formula  symmetry  case  theory  remark  result  expt.
MnIr$_{8}$ intermetallic  I4/mmm  -  DFT-HSE06  -  computed energy band gap 0.0 eV  -
Lu2PdAg  P4/mmm  +1% uniaxial strain along [110]  DFT-PBEsol  -  E(ε) − E(0) 0.606 meV/atom; uniaxial normal stress (compression negative) 1.042 GPa  -
Al$_{2}$Ga$_{3}$P$_{3}$Se$_{3}$  Pm  -  HSEsol  -  bulk modulus B 62 GPa  -
InGaCdO$_{4}$ (indium gallium cadmium oxide)  Imma  -  PET-OMat-S (machine-learned potential)  -  volume per atom 13 Å³ per atom  -
Hf$_{3}$SeTe$_{5}$  R3  -  r²SCAN+rVV10  -  volume per atom 30 Å³ per atom  -
WRu$_{3}$Al$_{2}$ intermetallic  P4/mmm  (100) biaxial strain, ε = +2%  r²SCAN+SOC  -  volume per atom 14 Å³ per atom  -
SrAgSi$_{3}$ (strontium silver silicide)  I4mm  (110) biaxial strain, ε = +2.4%  DFT-HSE06  -  frequency of the lowest Γ-point optical mode (negative values denote imaginary frequencies) 83.04 cm⁻¹  -
AsCl$_{5}$Rb$_{2}$  I4mm  -  DFT (LDA)  -  effective mass of electrons 1.02 m_0  -
LaRhAs (lanthanum rhodium arsenide)  P6$_{3}$/mmc  -  rev-vdW-DF2  -  volume per atom 22 Å³ per atom  LaRhAs (I41md): volume 21.84 Å³/atom (diffraction)
A15 IrTi$_{3}$  -  -  DFT-r2SCAN  without LO-TO splitting  maximum zone-center phonon frequency (no LO-TO splitting) 323 cm⁻¹  -
Mg2GeO4  P-3m1  on the lattice of Mg2SiO4  DFT-HSE06  -  computed lowest direct bandgap 5.804 eV  Mg2GeO4 (spinel, Fd-3m): optical gap 5.1 eV (film, spectroscopic ellipsometry)
NaLi$_{2}$LaP$_{2}$ (sodium lithium lanthanum phosphide)  P$\bar{3}$m1  -  PET-OMat-S+D3(BJ) (machine-learned potential)  -  C44 52.64 GPa; isotropic Poisson ratio (VRH) 0.174; polycrystalline longitudinal sound velocity 5.785 km/s; speed of sound (shear waves, polycrystal) 3.636 km/s; Debye temperature from elastic constants 453.7 K  -